Calculated properties

Q: What does CHGNet 0.3.0 (machine-learned potential) give for PdCoOSe (R3m)?
A: The shear modulus (VRH average) is 10.64 GPa, the Young's modulus (Voigt–Reuss–Hill average) is 30.18 GPa, the single-crystal elastic constant C11 is 64.12 GPa, the single-crystal elastic constant C12 is 50.15 GPa, the single-crystal elastic constant C13 is 50.80 GPa and the single-crystal elastic constant C33 is 165.1 GPa.

Task: estimate the DFT-PBE result for Cd5ZnS6 (P3m1) (ε_biax = +1% in the (0001) plane).
Answer: volume per atom 25.8 A^3/atom

Q: What does WC give for KScRu2O6 (I-42m)?
A: The formation energy per atom is -1.74 eV per atom.

Q: What does r2SCAN+D3(BJ) give for TiPt3Se8 (C2/m) (ε_biax = -2.4% in the (100) plane) (remark: doubtful: the gap is so narrow that the bands may be crossed or inverted)?
A: The theoretical electronic band gap is 0.12 eV.

Task: estimate the HSE06@PBE result for CdZn3STe3 (Pm).
Answer: theoretical electronic band gap 1.51 eV

Task: estimate the DFT (r2SCAN) result for InSbSe3 (R3m).
Answer: conduction-band effective mass 0.18 m₀

Task: estimate the DFT-PBEsol result for ScAlIn2N4 (P2/m) (+2% biaxial strain in the (001) plane).
Answer: E(ε) − E(0) 11.42 meV/atom and average in-plane normal stress (+ tensile, − compressive) 8.080 GPa

Task: estimate the DFT (r2SCAN) result for GaAlSb2 (C2/m) (ε_biax = +2% in the (001) plane).
Answer: volume per atom 23.8 A^3/atom

Task: estimate the PBEsol+D3 result for SnCuO2 (P4mm).
Answer: DOS within ~0.2 eV of E_F 0.437 states/eV per atom and ⟨v_F⟩ 3.252 10⁵ m/s

Task: estimate the PBE+D3(BJ) result for 1T-HfS2 (P-3m1).
Answer: volume per atom 21.5 A^3/atom

Q: What does SevenNet-l3i5 (machine-learned potential) give for fcc Co?
A: The longitudinal sound velocity v_l (polycrystalline) is 4.529 km s⁻¹, the transverse elastic wave velocity in the polycrystal is 2.654 km s⁻¹ and the Debye temperature derived from elastic moduli is 394.6 K.
Measurements on it find a Debye temperature of 410 K (cubic). Measurements on Co (P63/mmc) find a longitudinal speed of sound of 5.73 km/s (polycrystal) and a transverse speed of sound of 3.1 km/s (293 K).

Task: estimate the revTPSS result for Pt2PdIrSi4 (Pm) (remark: doubtful: it includes the strain energy of another functional's geometry).
Answer: formation energy per atom -0.71 eV per atom

Task: estimate the DFT (LDA) result for In3Al2N2Sb3 (Imm2).
Answer: formation energy per atom -0.06 eV per atom

Q: What does SevenNet-0 (machine-learned potential) give for Mo3CrN4 (P2/m)?
A: The formation energy per atom is -0.47 eV per atom.

Q: What does PET-OMat-S (machine-learned potential) give for Pt6GeSi2 (P-6) (+1.5% biaxial strain in the (0001) plane)?
A: The volume per atom is 15.3 A^3/atom.

Q: What does MACE-MPA-0 (machine-learned potential) give for CoIrGeSi (Pmn21)?
A: The lowest Γ-point phonon frequency excluding acoustic modes (imaginary reported as negative) is 85.88 cm^-1.